First-principles data

## DyAuIn2 (I4/mmm)
anisotropic Eliashberg theory in r²SCAN results
superconducting temperature by anisotropic Eliashberg theory in r2SCAN: 0.1 K

## orthorhombic Mn3Co2O8 (Pmn21, no. 31)
DFT (r2SCAN) results
density: 5.29 g/cm³
energy above competing phases: -7 meV/atom
cohesive energy: 5.03 eV/atom
measured: density 5.13 g/cm³ (orthorhombic)

## triclinic TeSe3O (P1, no. 1)
r²SCAN+rVV10 results
bulk modulus: 15 GPa

## trigonal Cd5Se4S (P3m1, no. 156)
r²SCAN+rVV10 results
shear modulus: 14 GPa
Young's modulus: 39 GPa

## hexagonal Tl2Ba (P63/mmc, no. 194)
optB86b-vdW results
formation energy: -0.44 eV per atom

## cubic MnMg3Se4 (P-43m, no. 215)
r²SCAN+rVV10 results
bulk modulus: 52 GPa

## hexagonal Co3Mn2Si (P63/mmc, no. 194)
DFT (r2SCAN) results
shear modulus: 85 GPa
Young's modulus: 217 GPa

## orthorhombic Sc5AsS4 (Immm, no. 71)
anisotropic Eliashberg theory in r²SCAN results
superconducting temperature by anisotropic Eliashberg theory in r2SCAN, with any correction for spin-orbit coupling: 4.4 K

## tetragonal strontium selenate (I41/a, no. 88), (001) slab
r²SCAN+rVV10 results
surface energy: 0.62 J/m²

## melilite-type Be2LiNa2F7
DFT (r2SCAN) results
formation energy: -3.31 eV per atom

## tetragonal Pt7ZrSr2Ge3 (I-4m2, no. 119)
DFT (r2SCAN) results
calculated band gap: 0.00 eV

## orthorhombic CaO3 (Aea2, no. 41), wavelength: 589
HSE06 with independent particles, at 589 nm results
refractive index at 589 nm, if that lies below the direct gap, on HSE06's bands: 1.68
birefringence at 589 nm, if that lies below the direct gap, on HSE06's bands: 0.054

## MgCdGa4S8 (P-4)
r²SCANh results
electronic permittivity: 4.91
lowest optical vibration at Γ: 69 cm⁻¹
highest vibration at Γ, with the longitudinal shift: 405 cm⁻¹

## MAB phase Mn2AlB2 (Cmmm)
DFT (r2SCAN) results
largest atomic moment: 2.39 μB
magnetisation: 0.00 T
size of the spin polarisation at Fermi level: 0.00 %
lead of parallel spins over the best other order: -126 meV per magnetic atom
measured: ordered moment 0.71 μB (for Mn, at 1.6 K, by neutron diffraction)

## ScMgMo (P4/nmm)
r²SCAN, from the optical spectrum results
plasma energy of the free electrons: 3.98 eV

## tetragonal GaInAg2S4 (I-4, no. 82), gap: HSE06, wavelength: 248, thickness: 500
r²SCAN with independent particles and HSE06's gap results
spread of the onset of absorption between polarisations: 0.20 eV
absorption coefficient at 248 nm: 32.80 per μm
limiting solar efficiency of a film 500 nm thick: 22.5 %
electronic permittivity by independent particles: 5.92